Calculated properties

* rhombohedral ordered Cd0.6Zn0.4Te in R3m, +3% uniaxial strain along [11-20]: DFT-PBEsol lowest optical phonon frequency at Γ (imaginary shown as negative) 21.95 cm-1
* rhombohedral LuRhF6 in R-3: B3LYP+SOC cell volume per atom 16.9 Å³ per atom
* Sc2GaAlN4 in P4/mmm, at 7.5 GPa: hybrid DFT (HSE06) cell volume per atom 9.9 Å³ per atom
* tetragonal Hf3Ru2Pd in P4/mmm: DFT (LDA) (remark: doubtful: it includes the strain energy of another functional's geometry) formation energy from the elements -0.71 eV/atom
* tetragonal LaAgMo2O8 in I-4, at 10 GPa: DFT (r2SCAN) relative volume variation -9.332 %
* PbB2Se4 in I422: DFT (LDA) formation energy from the elements -0.19 eV/atom
* tetragonal PdAuIn2 in P4/mmm, on the lattice of PdNiIn2: DFT (r2SCAN) theoretical E_gap 0.00 eV
* tetragonal Ta5Cu in P4/mmm: hybrid DFT (HSE06) mean density of states in a window of roughly ±0.2 eV centred on EF 0.861 states/eV per atom
* hexagonal BaPtZn in P6_3/mmc: PET-OMat-S (machine-learned potential) cell volume per atom 26.9 Å³ per atom
* PdNiTe4 in P2/m, +6.75% shear strain between [001] and [010]: N12-SX theoretical E_gap 0.00 eV
* triclinic MgCdGe2Bi3As in P1: PET-OMat-S (machine-learned potential) Hill-averaged shear modulus GH 11.84 GPa, polycrystalline Young's modulus (Hill) 31.75 GPa, highest Gamma-point phonon wavenumber of the calculated cell 273.2 cm-1, mixing energy relative to MgCdGe2As4 and MgCdGe2Bi4 in the I-4 structure 6.830 meV per atom, ν (Hill average) 0.341, longitudinal wave velocity of the polycrystalline aggregate 2.822 km s⁻¹
* hexagonal diamond Si: DFT (r2SCAN) cell volume per atom 20.1 Å³ per atom [experiment: Si (Fd-3m): volume = 20.02 Å³/atom (298 K, diffraction)]